Computed values

Crystal, Space group, Case, Method, Remark, Result, expt.
BeHgS2, "R3m, #160", -, DFT-PBE, doubtful, mean electronic relative permittivity 7.693; long-wavelength refractive index (mean over directions) 2.774, -
InGa6As7, "R3m, #160", -0.8% biaxial strain in the (11-20) plane, DFT-PBEsol, -, "energy relative to the unstrained cell 1.442 meV/atom; mean in-plane stress, positive in tension -1.161 GPa", -
In3Ga2Al3P8, "Cm, #8", "+1.5% biaxial strain in the (001) plane, other dimensions held", DFT-PBEsol, doubtful, mean electron mass 0.11 m_e, -
Cs2AgBiBr6, "Fm-3m, #225", -, DFT-PBE, -, calculated band gap 1.32 eV, band gap = 2.19 eV (double perovskite)
BaZn2F6, "P-3m1, #164", -, GLLB-SC, -, calculated smallest direct gap 7.549 eV, -
Pt2Re2S7Se, "P3m1, #156", -, DFT (LDA), -, net moment 0.00 μB/atom, -
InGaN2, P63mc, -, vdW-DF2, -, calculated band gap 0.31 eV, "In0.5Ga0.5N (alloy, wurtzite, P63mc): band gap = 1.75 eV (film, 295 K, optical absorption)"
YGaN2, "R-3m, #166", -, DFT-PBEsol, -, elastic constant C13 100.3 GPa; elastic constant C33 345.0 GPa; elastic constant C44 62.28 GPa; Poisson's ratio (Hill average) 0.385; longitudinal speed of sound in a polycrystal 6.149 km/s; transverse speed of sound in a polycrystal 2.655 km/s, -
Suzuki phase Li6MgF8, -, -2% biaxial strain in the (110) plane, PBEsol+D3, -, mean electron mass 0.73 m_e, -
MnAu2, I4/mmm, at 10 GPa, DFT-PBE, without LO-TO splitting, top optical phonon 203 cm-1, -
InGaAsSb, "Pmm2, #25", "+1.5% biaxial strain in the (001) plane, other dimensions held", mBJ, -, calculated band gap 0.18 eV, -
L12 Ag3In, -, "+1.6% biaxial strain in the (111) plane, other dimensions held", WC, doubtful, density of states within about 0.2 eV of the Fermi level 0.326 states/eV per atom, -
In3AlSb2As2, "C2, #5", +1.6% biaxial strain in the (100) plane, DFT-HSE06, -, calculated smallest direct gap 0.430 eV, -
Ta2Nb3C5, R-3m, -, PET-MAD-S 1.6 (machine-learned potential), -, shear modulus (Hill average) 126.8 GPa; Young's modulus (Hill average) 322.6 GPa; elastic constant C11 398.2 GPa; elastic constant C12 130.2 GPa; elastic constant C13 181.7 GPa; elastic constant C33 344.6 GPa, -
CuPt-ordered InP0.5As0.5, -, -1% uniaxial strain along [0001], PBE0, -, calculated smallest direct gap 1.262 eV, -
In3PSb2, "I4/mmm, #139", "+1.6% uniaxial strain along [100], other dimensions held", DFT-r2SCAN, -, "density of states within about 0.2 eV of the Fermi level 0.566 states/eV per atom; energy relative to the unstrained cell 1.926 meV/atom; uniaxial stress, positive in tension 1.407 GPa", -